Calculated properties

We ran DFT (r2SCAN) on the (101) surface plane of tetragonal Pd7Fe (space group I4/mmm, no. 139) (terminated by a half layer of Fe over Pd) and found that its tensile surface stress averaged over directions is 1.6 N/m.

When the (10-11) surface plane of rhombohedral Sn2Ag2Mg2Ca (space group R-3m, no. 166) (terminated by Sn over Mg) is calculated with DFT (r2SCAN), the work function is 4.28 eV.

When a magnesium monovacancy (V_Mg) in tetragonal ZnCdMg2S4 (space group I-42m, no. 121) is calculated with r2SCAN with HSE06 band edges, the transition level above valence band (+4/+3) is 0.01 eV, the transition level below conduction band (+4/+3) is 3.45 eV, the transition level above valence band (+3/+2) is 0.07 eV, the transition level below conduction band (+3/+2) is 3.39 eV, the transition level above valence band (+2/0) is 0.95 eV and the transition level below conduction band (+2/0) is 2.51 eV.

We ran DFT (r2SCAN) on the (001) surface plane of monoclinic TlNaK2O3 (space group P21/c, no. 14) (terminated by O over 2 K) and found that its surface energy is 0.51 J/m2.

When the (10-1) surface of BS2 (space group P21/c) (ending in S (out of BS) over 2 S, B (out of BS), S, B, B, S and BS, from the bulk band edges) is calculated with hybrid DFT (HSE06), the ionization energy is 6.43 eV.

When monoclinic W3ZrFr2O12 (space group C2, no. 5) is calculated with DFT (r2SCAN), the volume is 16.2 Å³/atom.

We ran DFT (r2SCAN) on the (001) surface of Sc6CP2Se3 (space group C2/m) (ending in half a plane of P over Sc) and found that its mean surface energy is 1.48 J/m² and its mean tensile surface stress averaged over directions is 1.0 N/m.

We ran r2SCAN with HSE06 band edges on magnesium on the yttrium site (Mg_Y) in X2-yttrium orthosilicate (Wyck. 8f, x/a = 0.14, y/b = 0.12, z/c = 0.84) (remark: further charges may be stable) and found that its zero phonon line (electron capture at charge 0) is 4.84 eV, its relaxation energy (electron capture at charge 0) is 1.50 eV, its mean phonon energy (electron capture at charge 0) is 50 meV, its lower bound on the Huang Rhys factor (electron capture at charge 0) is 29.8, its classical barrier to nonradiative capture (electron capture at charge 0) is 1.85 eV and its emission peak if radiative (electron capture at charge 0) is 3.34 eV.

When monoclinic HgAg4Si2S7 (space group Cc, no. 9) is calculated with DFT (r2SCAN), the energy above hull is 3 meV/atom, the cohesive energy is 3.44 eV/atom, the density is 4.96 g/cm³ and the formation energy with spin-orbit coupling is -0.442 eV/atom.

We ran r2SCAN+rVV10 on rock-salt lead telluride (space group Fm-3m, no. 225) and found that its volume is 34.2 Å³/atom. In experiments on PbTe (Fm-3m), the volume is 29.18 Å³/atom (diffraction).

We ran r2SCAN with HSE06 band edges on silicon on the nitrogen site (Si_N) in orthorhombic VCa3N3 (space group Cmcm, no. 63) (Wyckoff site 8g, x = 0.19, y = 0.62, z = 0.25) and found that its emission width at 300 K (hole capture at charge -1) is 0.33 eV.

When the (10-11) surface of BaMo2(PO4)3 (space group R-3c) (ending in Mo over O) is calculated with DFT (r2SCAN), the work function is 4.66 eV.